{"compound": "PtSn₄", "space_group": "Ccce", "method": "SevenNet-0 (machine-learned potential)", "volume per atom [Å³ per atom]": 24.8, "experiment": "volume = 23.39 Å³/atom (diffraction)"}
{"compound": "ScInN2", "space_group": "Fd-3m", "method": "MACE-MPA-0+D3(BJ) (machine-learned potential)", "volume per atom [Å³ per atom]": 11.9}
{"compound": "Ca₂IrMnO₆", "space_group": "P2₁/c", "method": "PBE+U", "volume per atom [Å³ per atom]": 11.8}
{"compound": "Li2PdSe2", "space_group": "Immm", "method": "DFT (PBE)", "volume per atom [Å³ per atom]": 21.6}
{"compound": "MoNbCo4", "space_group": "F-43m", "method": "MACE-MPA-0 (machine-learned potential)", "volume per atom [Å³ per atom]": 12.4}
{"compound": "Ni6In2BiSb", "space_group": "Pmm2", "system": "+1% biaxial strain in the (100) plane", "method": "DFT (PBEsol)", "volume per atom [Å³ per atom]": 15.7}
{"compound": "MgAl2", "space_group": "Fd-3m", "system": "+0.75% biaxial strain in the (001) plane", "method": "DFT (PBE)", "volume per atom [Å³ per atom]": 19.1}
{"compound": "ordered Sn₀.₅Ge₀.₂₅Si₀.₂₅O₂", "space_group": "C2", "method": "DFT (PBE)", "volume per atom [Å³ per atom]": 17.6}
{"compound": "SnSSe", "space_group": "C2/m", "system": "+1% uniaxial strain parallel to [010]", "method": "PBE+D3(BJ)", "volume per atom [Å³ per atom]": 24.3}
{"compound": "ordered Sr₀.₅Ca₀.₅SnO₃", "space_group": "Fm3̄m", "system": "pressure: 2.5 GPa", "method": "DFT (r2SCAN)", "volume per atom [Å³ per atom]": 13.1}
{"compound": "wurtzite AlP", "space_group": "P63mc", "method": "BLYP", "volume per atom [Å³ per atom]": 22.1}
{"compound": "ordered Ge₀.₅Si₀.₅C", "space_group": "P6̄m2", "system": "pressure: 8 GPa", "method": "GFN1-xTB (tight binding)", "volume per atom [Å³ per atom]": 14.2}
{"compound": "t-Se", "method": "DFT (r2SCAN)", "volume per atom [Å³ per atom]": 28.8, "experiment": "volume = 27.10 Å³/atom (diffraction)"}
{"compound": "MgO", "method": "PBE+D3(BJ)", "volume per atom [Å³ per atom]": 9.3, "experiment": "volume = 9.35 Å³/atom (300 K, diffraction)"}
{"compound": "DySmFe₁₇", "space_group": "R3m", "method": "DFT (PBE)", "volume per atom [Å³ per atom]": 13.6}
{"compound": "ordered AlP₀.₄As₀.₆", "space_group": "R3m", "system": "ε_biax = +0.5% in the (0001) plane", "method": "DFT (r2SCAN)", "volume per atom [Å³ per atom]": 22.0}
{"compound": "GaAl₂As₂Sb", "space_group": "Imm2", "method": "MACE-MPA-0+D3(BJ) (machine-learned potential)", "volume per atom [Å³ per atom]": 24.5}
{"compound": "PbSi9", "space_group": "R3m", "system": "at 2 GPa", "method": "PET-MAD-S 1.6 (machine-learned potential)", "volume per atom [Å³ per atom]": 21.3}
{"compound": "ordered CdSnSe₁.₅S₀.₅", "space_group": "I4/mmm", "system": "pressure: 1 GPa", "method": "DFT (r2SCAN)", "volume per atom [Å³ per atom]": 24.0}
{"compound": "Ta₂CrN₃", "space_group": "P6̄m2", "system": "pressure: 4 GPa", "method": "DFT (LDA)", "volume per atom [Å³ per atom]": 9.6}
{"compound": "hexagonal MoTe₂", "method": "DFT (LDA)", "volume per atom [Å³ per atom]": 24.1, "experiment": "volume = 24.96 Å³/atom (diffraction)"}
{"compound": "NiAs-type ZrTe", "space_group": "P63/mmc", "method": "DFT (r2SCAN)", "volume per atom [Å³ per atom]": 24.1, "experiment": "volume = 22.75 Å³/atom (diffraction)"}
{"compound": "Ga₂Ru", "space_group": "P4/mmm", "method": "DFT (LDA)", "volume per atom [Å³ per atom]": 16.3}
{"compound": "CoCuIn₃", "space_group": "P3m1", "system": "ε_biax = +1% in the (112̄0) plane", "method": "DFT (PBE)", "volume per atom [Å³ per atom]": 19.0}
{"compound": "Bi₂Te₃", "space_group": "R3̄m", "method": "PBE+D3(BJ)", "volume per atom [Å³ per atom]": 33.4, "experiment": "volume = 33.95 Å³/atom (diffraction)"}
{"compound": "TaSi₃C₄", "space_group": "P3m1", "method": "DFT (PBE)", "volume per atom [Å³ per atom]": 11.4}
{"compound": "TaMoB₄", "space_group": "Pmmm", "method": "DFT (PBEsol)", "volume per atom [Å³ per atom]": 8.9}
{"compound": "monoclinic Li₂ZrO₃", "space_group": "C2/c", "method": "PET-MAD-S 1.6 (machine-learned potential)", "volume per atom [Å³ per atom]": 10.1}
{"compound": "Cd₃Hg₂ZnTe₆", "space_group": "P3m1", "method": "DFT (PBE)", "volume per atom [Å³ per atom]": 35.1}
{"compound": "HfNbO₄", "space_group": "P4̄m2", "method": "MACE-MPA-0 (machine-learned potential)", "volume per atom [Å³ per atom]": 11.1}
{"compound": "Ni₃Al₂", "space_group": "P4/mmm", "system": "ε_biax = +2.25% in the (001) plane", "method": "DFT (PBEsol)", "volume per atom [Å³ per atom]": 11.6}
{"compound": "LiZnAuSn", "space_group": "F4̄3m", "method": "DFT (LDA)", "volume per atom [Å³ per atom]": 16.7}